Computed values

HSE06+D3 predicts that HfPtO4 in Cmmm, No. 65 (started as Cmmm) has a volume per atom of 12 Å³ per atom.

HSE predicts that RuPdSb in F-43m has a volume per atom of 18 Å³ per atom.

GGA-PBEsol gives Rb2HCl in P4/mmm, No. 123 a volume per atom of 32 Å³ per atom.

HSE12s gives cubic niobium-tin (-1% biaxial strain in the (110) plane) a volume per atom of 18 Å³ per atom. As measured, unstrained Nb3Sn (Pm-3n) has a volume of 18.33 Å³/atom (diffraction).

HSE predicts that diniobium carbide in P-3m1, No. 164 has a volume per atom of 14 Å³ per atom.

GGA-PBEsol gives bct tin in I4/mmm, No. 139 a volume per atom of 26 Å³ per atom. When it is measured, the volume is 29.51 Å³/atom (diffraction).

HSE gives SrRuFeO6 in P-31c, No. 163 (-1.5% biaxial strain in the (0001) plane) a volume per atom of 13 Å³ per atom.

PET-MAD-S 1.6 (machine-learned potential) predicts that In3AlGa2As3Sb3 in P31m has a volume per atom of 29 Å³ per atom.

GGA-PBEsol predicts that VMoB3 in Amm2, No. 38 (Amm2 order with 39% unlike pairs) has a volume per atom of 9 Å³ per atom.

PET-OMAD-S (machine-learned potential) gives BaIn4Sb2 in C2/m, No. 12 a volume per atom of 30 Å³ per atom.

GFN1-xTB (tight binding) gives NbSeS in P-3m1 (P-3m1 order with 38% unlike pairs) a volume per atom of 16 Å³ per atom.

PET-OMat-S (machine-learned potential) gives AgNi2IO6 in R3, No. 146 (+1% biaxial strain in the (0001) plane) (remark: not the ground state) a volume per atom of 12 Å³ per atom.

r²SCAN predicts that Cu2Cr2O7 in C2/m has a volume per atom of 12 Å³ per atom.

HSE12s gives Ta2CoMo6 in C2/m, No. 12 a volume per atom of 16 Å³ per atom.

r²SCAN predicts that Sn2Ge13Si in P3m1, No. 156 has a volume per atom of 24 Å³ per atom.

MACE-MPA-0 (machine-learned potential) predicts that Mo2RhNi in Pmmn, No. 59 has a volume per atom of 14 Å³ per atom.

r²SCAN gives IrPt3Cu2Al3 in Pmm2, No. 25 a volume per atom of 16 Å³ per atom.

PET-OMat-S (machine-learned potential) gives ScPtPdCu in Pmmm, No. 47 a volume per atom of 15 Å³ per atom.

DFT-LDA gives kesterite-type Cu2HgSnSe4 a volume per atom of 24 Å³ per atom. In experiments on Cu2HgSnSe4 (I-42m), the volume is 24.25 Å³/atom (diffraction).

LAK predicts that CdBe3S3Se in Amm2, No. 38 has a volume per atom of 18 Å³ per atom.

PET-OMAD-S (machine-learned potential) predicts that SrCd2InGe in I4mm, No. 107 has a volume per atom of 25 Å³ per atom.

GGA-PBEsol predicts that NaClF in I4/mmm, No. 139 (+1.6% biaxial strain in the (110) plane) has a volume per atom of 17 Å³ per atom.

GGA-PBEsol predicts that Ba5Bi2O2 in P4/mmm has a volume per atom of 33 Å³ per atom.

PET-MAD-S 1.6 (machine-learned potential) predicts that Sc3TiPd4 in I4/mmm has a volume per atom of 17 Å³ per atom.

r²SCAN gives Mn2SiGe in P2_1, No. 4 (+0.8% biaxial strain in the (001) plane) (remark: doubtful) a volume per atom of 13 Å³ per atom.

LAK predicts that tin carbide in P-4m2, No. 115 has a volume per atom of 19 Å³ per atom.

GGA-PBEsol gives LaZnGa in C2/m, No. 12 a volume per atom of 22 Å³ per atom.

MACE-MPA-0 (machine-learned potential) predicts that alpha-gallium oxide in R-3c, No. 167 (-1.2% biaxial strain in the (10-10) plane) has a volume per atom of 10 Å³ per atom. Experimentally, unstrained Ga2O3 (C2/m) has a volume of 10.44 Å³/atom (273 K, diffraction).

DFT-LDA predicts that Li6PSe5Cl in F-43m has a volume per atom of 23 Å³ per atom.

PET-OMat-S (machine-learned potential) gives Ag2CuSn in P4/mmm a volume per atom of 18 Å³ per atom.

GGA-PBEsol predicts that NiIr5 in Cmmm, No. 65 (+2% biaxial strain in the (001) plane) has a volume per atom of 14 Å³ per atom.

WC predicts that Na5CuN2 in I4/mmm (-0.5% uniaxial strain along [001]) has a volume per atom of 23 Å³ per atom.